Computed values

According to PBEsol, CdHgC4N4Se3S (space group #1) has a me* of 1.30 m_e. According to HSE06, ZrSn3O8 (space group #71) has a calculated VBM–CBM gap of 3.53 eV. According to HSE06, Ca2ZnCd3Ga2Al2 (space group #5) (+2.25% shear strain between [001] and [010]) has a calculated VBM–CBM gap of 0.00 eV. According to HSE12s, rhombohedral KNbO3 (space group R3m) (+2% biaxial strain in the (11-20) plane) has a calculated Eg (direct) of 4.935 eV. According to r²SCAN+D3(BJ)-ATM, Cs4Cu3Ag (space group #25) (-1% biaxial strain in the (001) plane) has a V/N of 38.2 Å³/atom. At the PBEsol+SOC level, ZrTiFeAl3 (space group R3m) shows an average DOS within approximately ±0.2 eV of the Fermi level of 1.071 states/eV per atom, a maximum local spin moment of 1.705 μ_B and a largest magnitude of the atomic orbital moment μL of 0.061 μ_B. At the PBEsol level, GaAl5NAs5 (space group P3m1) shows a V/N of 20.6 Å³/atom. According to MACE-MPA-0 (machine-learned potential), Ba2LaNbO6 (space group R-3) has a V/N of 16.7 Å³/atom. In the lab, Ba2LaNbO6 (C2/m) shows a volume of 15.61 Å³/atom (300 K, diffraction). According to HSE06, RuPdAs (space group #216) has an average DOS within approximately ±0.2 eV of the Fermi level of 0.347 states/eV per atom, an average band velocity magnitude at EF of 8.179 10⁵ m/s, a GH of 77.30 GPa, a modulus of elasticity (Hill average) of 206.0 GPa, a second-order elastic constant C11 of 364.2 GPa and a second-order elastic constant C12 of 125.1 GPa. According to rev-vdW-DF2, Ga5N2Sb3 (space group #44) has an average DOS within approximately ±0.2 eV of the Fermi level of 0.235 states/eV per atom. At the r2SCAN level, Ba10LaMg (space group I4/mmm) shows a V/N of 57.7 Å³/atom. According to PBEsol, Ti7TaC4 (space group #160) (remark: doubtful) has a room-temperature resistivity of 61.5 μΩ-cm. According to r2SCAN, La3YO (space group #221) (at 1.5 GPa) has an average DOS within approximately ±0.2 eV of the Fermi level of 0.773 states/eV per atom. At the PET-MAD-S 1.6+D3(BJ) (machine-learned potential) level, In3GaAl2As6 (space group P3m1) shows an E_form of -0.42 eV atom⁻¹. According to PBEsol, Ti3ZnAl2 (space group P4/mmm) has a room-temperature resistivity of 25.7 μΩ-cm. At the PBEsol level, Sr2Ag2AsPO8 (space group #38) (+2% uniaxial strain along [010], other dimensions held) shows a lowest zone-centre optic mode frequency (negative when imaginary) of 36.68 cm⁻¹, an average ε∞ of 3.642 and a static refractive index n(0) averaged over directions of 1.908.